DFT results

BNTi2 (Cmcm, No. 63) was studied in DFT-r2SCAN, where its atomic volume equals 10.1 Å³/atom.

CaO2Zn (Pnma, No. 62) was studied in DFT-PBEsol, where its atomic volume equals 11.7 Å³/atom.

BaZn3Ga (I4mm) was studied in PET-MAD-S 1.6 (machine-learned potential), where its atomic volume equals 21.7 Å³/atom.

Within DFT-r2SCAN, La3N6Ti2 (I4/mmm, No. 139) is found to have an atomic volume of 14.5 Å³/atom.

ScZr8 (I4/mmm, No. 139) was studied in DFT-PBEsol, where its atomic volume equals 22.3 Å³/atom.

Within DFT-PBEsol, Co3IrNb2 (R-3m, No. 166) is found to have an atomic volume of 13.1 Å³/atom.

CoFe3Mn6Ni2 (Cm, No. 8) was studied in MACE-MPA-0 (machine-learned potential), where its atomic volume equals 10.8 Å³/atom.

C2Fe5V (P2_1, No. 4) was studied in SevenNet-0 (machine-learned potential), where its atomic volume equals 9.7 Å³/atom.

Within DFT-r2SCAN, Cu3InNi2Sn2 (C2/m, No. 12) is found to have an atomic volume of 15.2 Å³/atom.

Cr2InO12Sc3 (Amm2, No. 38) was studied in DFT-PBEsol, where its atomic volume equals 11.7 Å³/atom.

Cr2MnZnF8 (C2/m) was studied in DFT-PBEsol (remark: not the ground state), where its atomic volume equals 12.5 Å³/atom.

Within DFT-PBEsol, AgSi2SnTe4 (P2/m, No. 10) is found to have an atomic volume of 25.1 Å³/atom.

Within SevenNet-l3i5 (machine-learned potential), Al8Rh (I4/mmm, No. 139) is found to have an atomic volume of 15.6 Å³/atom.

When MoB (I41/amd) is measured, the volume is 10.23 Å³/atom (diffraction). Within SCAN+rVV10, MoB (Pnma) is found to have an atomic volume of 10.3 Å³/atom.

Ag2KPSe4 (I-42m, No. 121) was studied in r2SCAN+rVV10, where its atomic volume equals 25.3 Å³/atom.

S4Se2Sn3 (R3, No. 146) was studied in DFT (LDA) (remark: doubtful: it relaxed to a cell whose proportions differ from the given one's by over 8%), where its atomic volume equals 22.7 Å³/atom.

Within PET-OMAD-S (machine-learned potential), Ag2Pt3Ti (P2/m, No. 10) is found to have an atomic volume of 15.4 Å³/atom.

Within r2SCAN+D3(BJ), BrHIY (R3m, No. 160) is found to have an atomic volume of 24.4 Å³/atom.

Within HSE06+D3, AlBr12In3 (C2, No. 5) is found to have an atomic volume of 31.6 Å³/atom.

Within DFT-PBEsol, KNaNbS6Ta (P1, No. 1) is found to have an atomic volume of 22.1 Å³/atom.

CdMgTe2 (Cm, No. 8) was studied in SOGGA, where its atomic volume equals 33.5 Å³/atom.

K2Li2Se4Ti (C222, No. 21) was studied in DFT-HSE06, where its atomic volume equals 27.5 Å³/atom.

As measured, CuC3NH4I (P-1) has a volume of 13.11 Å³/atom (293 K, diffraction). Within rVV10, CuC3NH4I (P-1, No. 2) is found to have an atomic volume of 12.6 Å³/atom.

Within PET-OMAD-S (machine-learned potential), Pt8W (I4/mmm, No. 139) is found to have an atomic volume of 15.0 Å³/atom.

C2NTaTi2 (P-3m1, No. 164) was studied in DFT-r2SCAN, where its atomic volume equals 10.3 Å³/atom.

Ge4IrPt (I4_1/amd, No. 141) was studied in PET-OMAD-S (machine-learned potential), where its atomic volume equals 17.4 Å³/atom.

Al2Nb2Ti3 (R-3m, No. 166) was studied in DFT-r2SCAN, where its atomic volume equals 17.0 Å³/atom.

Cu2MgPdSc4 (R-3m, No. 166) was studied in PET-OMAD-S (machine-learned potential), where its atomic volume equals 18.0 Å³/atom.

Within DFT-HSE06, famatinite-type Ga3InN4 is found to have an atomic volume of 12.3 Å³/atom.

VNi5As (P4/mmm) was studied in MACE-MPA-0 (machine-learned potential), where its atomic volume equals 12.4 Å³/atom.

CsCdAs (P4/nmm) was studied in DFT-PBEsol, where its atomic volume equals 30.6 Å³/atom.

Within DFT-PBEsol, FMoO4Sc (C2/m, No. 12) is found to have an atomic volume of 17.0 Å³/atom.